Relaxed structures from a DFT study of K on Y's site in Y3Al5O12 (Ia-3d)

They can include metastable forms and reference structures, such as a clean host or a free molecule. Learned potentials proposed many of the starting structures, and made any amorphous part.

A periodic cell (Al20KO48Y11, charge +1, net moment 1 μB), relaxed in DD-RSH-CAM with forces of up to 0.12 eV/Å left:
80
Lattice="6.0052 6.0052 -6.0052 6.0052 6.0052 6.0052 6.0052 -6.0052 -6.0052" pbc="T T T"
O 11.43 0.604 -10.351
Al 10.523 -0.075 -9.032
O 13.153 2.672 -8.681
O 9.384 1.174 -8.428
Al 11.959 3.045 -7.504
O 8.429 3.339 -7.246
O 7.816 -0.411 -6.631
O 6.58 -4.173 -6.36
O 11.446 1.762 -6.409
O 12.552 4.213 -6.329
Y 9.04 1.449 -6.09
Y 14.982 4.501 -6.069
Al 9.011 -1.532 -6.01
Al 6.092 -0.017 -6.04
Al 8.973 4.467 -5.998
Al 12.011 6.002 -5.986
O 6.695 1.741 -5.666
O 7.705 5.568 -5.563
O 10.21 -0.397 -5.401
O 13.813 6.37 -5.427
Al 5.27 2.371 -4.901
O 8.372 -2.603 -4.804
O 14.411 2.656 -4.784
O 9.597 3.257 -4.813
Y 5.959 -3.013 -4.486
Y 12.055 2.949 -4.519
O 6.297 -0.572 -4.209
O 12.34 0.587 -4.21
O 11.646 5.467 -4.204
O 9.469 7.369 -3.722
O 8.607 1.132 -3.599
O 15.347 4.739 -3.562
O 13.246 8.397 -3.394
O 4.812 2.37 -3.26
O 8.84 4.454 -3.078
Al 10.629 6.32 -3.086
Al 8.946 -2.976 -3.026
Al 7.462 -0.065 -2.996
Y 10.529 -0.147 -3.037
Al 9.197 2.632 -2.973
Al 14.965 2.999 -2.959
Y 13.554 5.973 -3.03
K 7.397 6.289 -2.951
Al 15.016 8.956 -3.013
Y 4.473 -0.057 -2.852
O 4.718 -2.402 -2.626
O 10.873 2.385 -2.619
O 13.202 3.601 -2.635
O 8.652 -1.202 -2.418
O 2.614 1.2 -2.415
O 9.656 4.982 -2.227
O 6.368 0.553 -1.765
O 11.715 6.677 -1.794
O 5.515 5.256 -1.738
Al 12.026 3.054 -1.47
Y 12.144 9.082 -1.518
Y 5.862 3.013 -1.428
O 8.441 2.657 -1.293
O 9.434 8.601 -1.284
O 3.557 3.295 -1.18
O 10.203 0.352 -0.679
O 4.189 -0.381 -0.548
O 11.374 4.276 -0.355
O 7.795 6.286 -0.41
Al 11.978 0.06 -0.008
Al 9.018 1.48 -0.027
Al 5.984 5.962 -0.021
Al 8.883 7.544 -0.042
Y 2.913 1.466 0.057
Y 8.924 4.489 0.131
O 11.169 9.938 0.31
O 5.426 1.794 0.358
O 6.606 4.17 0.385
O 10.347 6.785 0.635
O 9.55 2.643 1.184
Al 6.007 2.98 1.516
O 8.637 4.816 2.378
O 4.837 3.61 2.664
Al 7.485 6.018 2.992
O 6.352 5.395 4.2

A periodic cell (Al20KO48Y11, charge +1, net moment 3 μB), relaxed in DD-RSH-CAM:
80
Lattice="6.0052 6.0052 -6.0052 6.0052 6.0052 6.0052 6.0052 -6.0052 -6.0052" pbc="T T T"
O 11.461 0.636 -10.249
Al 10.449 -0.069 -8.87
O 13.246 2.597 -8.668
O 9.366 1.208 -8.397
Al 12.013 3.032 -7.514
O 8.422 3.357 -7.222
O 7.816 -0.357 -6.594
O 6.587 -4.214 -6.353
O 11.428 1.79 -6.407
O 12.606 4.228 -6.366
Al 9.019 -1.494 -5.999
Y 9.017 1.515 -6.017
Al 9.009 4.501 -6.017
Y 15 4.525 -6
Al 11.999 6.003 -6.003
O 6.574 1.778 -5.68
O 7.757 5.632 -5.55
O 10.207 -0.348 -5.377
O 13.803 6.387 -5.424
O 8.439 -2.642 -4.797
O 14.437 2.664 -4.79
O 9.632 3.38 -4.794
Al 5.871 2.921 -4.588
Y 6.051 -2.891 -4.498
Y 12.051 2.979 -4.529
O 6.383 -0.565 -4.201
O 12.355 0.608 -4.216
O 11.68 5.391 -4.218
O 9.569 7.245 -3.658
O 8.601 1.291 -3.586
O 15.358 4.793 -3.587
O 7.256 3.349 -3.463
O 4.774 2.418 -3.352
O 13.22 8.414 -3.367
Al 3.013 -2.997 -3.006
Al 8.964 -2.855 -2.966
Y 4.49 -0.014 -2.999
Y 10.516 0.032 -3.04
Al 7.491 0.061 -2.983
Al 9.16 3 -2.963
Al 14.987 3.009 -3.005
Al 10.585 5.869 -2.959
Y 13.518 6.022 -3.019
K 7.521 6.079 -2.969
O 4.791 -2.392 -2.645
O 10.85 2.357 -2.635
O 13.217 3.593 -2.64
O 8.666 -1.113 -2.402
O 2.616 1.204 -2.426
O 9.483 4.706 -2.367
O 6.344 0.618 -1.782
O 11.668 6.586 -1.803
O 5.556 5.297 -1.733
Al 12.029 3.003 -1.494
Y 12.014 8.993 -1.532
Y 5.951 2.992 -1.439
O 8.431 2.643 -1.217
O 3.568 3.358 -1.214
O 9.57 8.659 -1.218
O 4.208 -0.355 -0.593
O 10.246 0.374 -0.543
O 11.456 4.227 -0.366
O 7.796 6.357 -0.43
Y 2.933 1.488 -0.093
Al 9.016 1.517 0.005
Y 8.996 4.524 -0.009
Al 6.024 5.997 -0.004
Al 12.022 6.005 -0.013
Al 9.004 7.512 0.012
O 5.375 1.783 0.394
O 6.581 4.186 0.386
O 11.415 10.218 0.356
O 10.245 6.391 0.588
O 9.626 2.629 1.221
Al 5.996 2.99 1.514
O 8.646 4.791 2.401
O 4.764 3.556 2.641
Al 7.501 5.996 2.957
O 6.339 5.391 4.143
Al 6.039 5.971 5.875
